- chalcopyrite ZnSnP2 (space group I-42d): DFT (r2SCAN) cell length a 5.651 angstrom, c-axis lattice parameter 11.324 angstrom; vs measured: a = 5.65, c = 11.3 Å